Formula & Symmetry & System & experiment & Functional & Remark & Result \\
\hline
ordered Mg₀.₄Cd₀.₆Se & I4̄m2 & +0.5% equibiaxial strain in (001) & - & DD-r2SCANH & - & computed smallest direct gap 2.801 eV \\
lanthanum fluorosulfide & Pnma & - & LaSF (tetragonal, PbFCl type, P4/nmm): optical gap = 3.0 eV (diffuse reflectance) & WC & - & computed smallest direct gap 3.002 eV \\
RuTeSe & Pmn2₁ & - & - & r2SCAN50 & - & computed smallest direct gap 3.808 eV \\
RbCs₃As₄H₄ & P1 & - & - & r2SCAN & - & computed smallest direct gap 1.040 eV \\
Al₂GaSb₃ & Cmc2₁ & - & - & B3LYP & - & computed smallest direct gap 1.574 eV \\
Mg2CdO3 & P-3m1 & - & - & GLLB-SC & - & computed smallest direct gap 4.279 eV \\
In₂Sc₂YN₅ & Cm & +3% equibiaxial strain in (001) & - & DD-PBE0 & - & computed smallest direct gap 2.120 eV \\
Cd3ZnS2Se2 & R3m & - & - & HISS & - & computed smallest direct gap 2.202 eV \\
Sr₃GeO₅ & P4̄3m & 20 GPa & - & HSE06 & - & computed smallest direct gap 4.250 eV \\
Nb₂SrBa₂O₈ & R3̄m & - & - & HSE06 & - & computed smallest direct gap 6.029 eV \\
Ga₃InP₃Sb & Pm & +4.5% [010]/[100] shear strain & - & HSE06 & - & computed smallest direct gap 0.493 eV; energy relative to the unstrained cell 6.477 meV/atom; shear stress 1.939 GPa \\
PbTi2O5 & Pmmn & at 1.5 GPa & - & GW (G0W0 from PBE) & - & computed smallest direct gap 4.426 eV \\
BeCd2Te3 & P3m1 & -1.2% biaxial strain in the (0001) plane & - & HSE06 & - & computed smallest direct gap 1.849 eV \\
gallium nitride & P4₂/mnm & 8 GPa & GaN (wurtzite, P63mc) at ambient pressure: band gap = 3.5 eV & TASK & - & computed smallest direct gap 3.292 eV \\
SnBi₂CaO₆ & R3 & uniaxial strain ε = -0.5% along [112̄0] & - & r2SCAN+D3(BJ)-ATM & - & computed smallest direct gap 3.594 eV \\
MgSe₂ & Pnnm & - & - & HSE06 & - & computed smallest direct gap 2.220 eV \\
LiSrAs & P63/mmc & - & - & HSE03 & - & computed smallest direct gap 1.768 eV \\
rhombohedral BTO & - & uniaxial strain ε = +1.5% along [112̄0] & unstrained BaTiO3 (P4mm): smallest direct gap = 3.05 eV (298 K, optical absorption) & optB88-vdW & - & computed smallest direct gap 2.776 eV \\
strontium orthosilicate & Fddd & - & - & PBE0+SOC & - & computed smallest direct gap 6.661 eV; shear modulus (Hill average) 33.66 GPa; Young's modulus (Hill average) 89.86 GPa; Poisson's ratio (Hill average) 0.335; longitudinal speed of sound in a polycrystal 5.682 km/s; transverse speed of sound in a polycrystal 2.832 km/s \\
Al₃AsSb₂ & I4̄m2 & uniaxial strain ε = +3% along [001] & - & PBEsol+D3(BJ) & - & computed smallest direct gap 0.898 eV \\
InPtTiLi & F4̄3m & - & - & HSE06 & - & computed smallest direct gap 1.937 eV; hole mass (harmonic mean over directions) 0.877 m_e \\
Ba₄O₃ & P4̄3m & - & - & PBEsol & doubtful: the gap is so narrow that the bands may be crossed or inverted & computed smallest direct gap 0.351 eV \\
TaAlPb₂O₆ & Fm3̄m & -2% equibiaxial strain in (001) & - & HSE06 & - & computed smallest direct gap 3.558 eV; energy relative to the unstrained cell 10.02 meV/atom; mean in-plane stress, positive in tension -6.659 GPa \\
AlTaF₆ & Fm3̄m & - & - & r2SCANh & - & computed smallest direct gap 4.163 eV \\